We ran DFT-r2SCAN on FeAl (Pm-3m) (+1.6% biaxial strain in the (111) plane) (remark: doubtful: the cell's symmetry or starting geometry may have kept it from a lower structure) and found that its electronic density of states near the Fermi level (within about 0.2 eV) is 0.737 states/eV per atom, its avg. Fermi velocity vF is 4.380 10⁵ m/s, its spin polarisation of the electronic states near the Fermi level is -60.00 %, its highest spin moment of any atom is 2.271 Bohr magnetons, its energy difference ΔE with respect to the unstrained lattice is -24.79 meV/atom and its avg. in-plane stress (+ = tension) is -2.748 GPa. As measured, unstrained FeAl (Pm-3m) has an ordered moment of 0 μB (for Fe).
When TiPdAu (I4mm) (-3% [110] uniaxial strain) is calculated with DFT-r2SCAN, the lattice parameter a is 3.307 angstrom, the c is 8.666 angstrom, the density ρ is 12.31 g/cm3, the avg. NN distance rNN is 2.673 angstrom, the smallest first-neighbour distance of palladium is 2.648 angstrom and the maximum first-shell Pd–neighbour separation r_max is 3.025 angstrom.
When BeHg3S4 (R3m) is calculated with DFT-PBEsol, the formation energy from the elements is -0.29 eV/atom.
We ran DFT (LDA) on C29H23OP (Cc) (at 2 GPa) and found that its volume is 8.5 A^3/atom. As measured, C29H23OP (Cc) at ambient pressure has a volume of 10.57 Å³/atom (273 K, diffraction).
When Gd2Cu2S5 (P42/m) is calculated with DFT-HSE06, the volume is 20.8 A^3/atom.
We ran HISS on Ta5WFe4 (P4/mmm) (at a pressure of 3 GPa) and found that its electronic density of states near the Fermi level (within about 0.2 eV) is 0.395 states/eV per atom, its spin polarisation of the electronic states near the Fermi level is 37.17 % and its highest spin moment of any atom is 2.396 Bohr magnetons.
We ran vdW-DF2 on PuPt2Si2 (P4/nmm) (remark: not the ground state) and found that its net spin moment is 1.05 μB per atom.
We ran DFT-PBEsol on Nb3Cu (Pm-3n) and found that its electronic density of states near the Fermi level (within about 0.2 eV) is 1.377 states/eV per atom, its Voigt–Reuss–Hill shear modulus is 72.12 GPa, its E_VRH is 191.3 GPa, its single-crystal elastic constant C11 is 332.4 GPa, its single-crystal elastic constant C12 is 109.2 GPa and its single-crystal elastic constant C44 is 53.46 GPa.
When In2GaAs3 (I4/mmm) is calculated with DFT-PBEsol, the electronic density of states near the Fermi level (within about 0.2 eV) is 0.528 states/eV per atom.
We ran DFT-PBEsol on ordered NbSe0.5S0.5 (Cm) (-2% equibiaxial strain in (001)) and found that its theoretical E_gap is 0.00 eV.
We ran SevenNet-0 (machine-learned potential) on MoIrCo6 (P4/mmm) and found that its volume is 11.6 A^3/atom.
When HfMoN2 (P-6m2) (-2.25% equibiaxial strain in (10-10)) is calculated with DFT-PBEsol, the electronic density of states near the Fermi level (within about 0.2 eV) is 0.372 states/eV per atom, the energy difference ΔE with respect to the unstrained lattice is 16.78 meV/atom and the avg. in-plane stress (+ = tension) is -10.55 GPa.
When EuSrTi2O6 (I-42m) (at a pressure of 4 GPa) is calculated with rMS-RPBEl, the net spin moment is 0.69 μB per atom.
We ran WC on MgHgZn2S4 (I-42m) and found that its theoretical E_gap is 1.48 eV.
When RbCN (R3m) (at the lattice parameters of KCN) is calculated with DFT-PBEsol, the conduction-band effective mass is 0.76 mₑ.
When K2TaCl6 (Fm-3m) is calculated with DFT-r2SCAN, the electronic density of states near the Fermi level (within about 0.2 eV) is 0.991 states/eV per atom.